| Compound | Space group | Method | Result | experimental value |
|---|---|---|---|---|
| NbRu2Al | No. 225 | DFT (r2SCAN) | volume 14.7 Å³/atom | volume = 14.43 Å³/atom (diffraction) |
| WSi | P-6m2 | PET-OMAD-S (machine-learned potential) | shear modulus (Hill average) 95.80 GPa; Young's modulus (Hill average) 251.3 GPa; elastic constant C11 270.8 GPa; elastic constant C12 144.4 GPa; elastic constant C13 229.8 GPa; elastic constant C33 410.5 GPa | - |